Simulation summary

In the lab, unstrained BN (P63/mmc) shows a volume of 9.04 Å³/atom (diffraction). GFN1-xTB (tight binding) gives h-BN (space group P63/mmc) (+3.6% uniaxial strain along [1-100]) an atomic volume of 9.5 A^3/atom.
DFT-PBEsol gives Ti2ZrVGe2 (space group P-4m2) (-0.5% biaxial strain in the (001) plane) an atomic volume of 16.2 A^3/atom.
DFT (r2SCAN) gives CsPbBiI6 (space group P312, No. 149) an atomic volume of 54.4 A^3/atom.
DFT (r2SCAN) predicts that In3AlN4 (space group P-43m, No. 215) has an atomic volume of 14.1 A^3/atom.
SCAN+rVV10 predicts that CsRbHgGeSe4 (space group I222, No. 23) has an atomic volume of 30.7 A^3/atom.
Experiment gives unstrained Pt (Fm-3m) a volume of 15.09 Å³/atom (diffraction). r²SCAN+SOC predicts that platinum (Pt) (+1.5% biaxial strain in the (111) plane) has an atomic volume of 15.5 A^3/atom.
DFT (r2SCAN) gives HgMg2S2Se (space group R3m, No. 160) an atomic volume of 24.9 A^3/atom.
TM predicts that HfNb3Sn2 (space group Amm2, No. 38) has an atomic volume of 19.4 A^3/atom.
PET-OMat-S (machine-learned potential) gives TaGa (space group Cmmm) an atomic volume of 16.8 A^3/atom.
hybrid DFT (HSE06) gives Rh3Co (space group Pm-3m) an atomic volume of 13.3 A^3/atom.
DFT-PBEsol predicts that Mg2SnPbS2Se2 (space group Cm, No. 8) (+1% uniaxial strain along [001]) has an atomic volume of 22.6 A^3/atom.
r²SCAN0 gives Cd3HgS4 (space group R3m) an atomic volume of 25.2 A^3/atom.